Computed values

Compound & Theory & Formation energy [eV per atom] & measured \\
\hline
L12 Pt$_3$V & r2SCAN & -0.52 & Pt3V (I4/mmm): formation enthalpy -110 kJ/mol (direct synthesis calorimetry at 1473 K) \\